* FeCrGe (P6̄2m): PBE+rVV10L net magnetic moment 0.9 μB per atom
* Mn₅V₂SbO₁₂ (C2/m): PBE+U net magnetic moment 1.2 μB per atom
* stannite SnMnCu₂Se₄ (I4̄2m): GGA-PBE net magnetic moment 0.6 μB per atom
* Re₂SSe₃ (P6̄m2), in the unit cell of W₂SSe₃: GGA-PBE net magnetic moment 0.0 μB per atom
* ZnEuSiSe₄ (Ama2), ε_biax = +0.5% in the (010) plane: LDA net magnetic moment 1.0 μB per atom
* Nb3Mo3CoAg (R3), +1.5% biaxial strain in the (0001) plane: r²SCAN net magnetic moment 0.3 μB per atom
* LaVO3 (Pm-3m): GGA-PBE (remark: doubtful) net magnetic moment 0.1 μB per atom
* CsCl-type HgMn (Pm3̄m), (111)-plane biaxial strain: +3%, cell clamped out of plane: LDA net magnetic moment 0.0 μB per atom
* Ru₂SrPbO₆ (Imm2): GGA-PBE net magnetic moment 0.4 μB per atom
* Zn₂EuGe₂ (P4/nmm), strained +4.5% in shear between [110] and [001]: GGA-PBE net magnetic moment 1.4 μB per atom [experiment: unstrained Zn2EuGe2 (I4/mmm): saturation moment per atom = 1.32 μB (powder, in a saturating field, 2 K, magnetization at 5.5 T)]
* Mn3Ni2AgP3 (Amm2), +1.6% biaxial strain in the (001) plane, other dimensions held: GGA-PBEsol net magnetic moment 0.8 μB per atom
* InAgPdFe (F4̄3m), external pressure of 4 GPa: GGA-PBEsol net magnetic moment 0.8 μB per atom
* V₂O₂Se (I4₁md), external pressure of 4.5 GPa: LDA net magnetic moment 0.5 μB per atom
* Ni₆FeMn (P4/mmm): GGA-PBE net magnetic moment 1.2 μB per atom
* Cr₂CdS₄ thiospinel, FM ordering: HSE06 net magnetic moment 0.9 μB per atom [experiment: Cr2CdS4 (spinel, Fd-3m): saturation moment per atom = 0.793 μB (single crystal, 4.2 K, vapor transport grown)]
* VLi₂Se₂ (Fmm2), ε_biax = -1% in the (001) plane: GGA-PBEsol net magnetic moment 0.6 μB per atom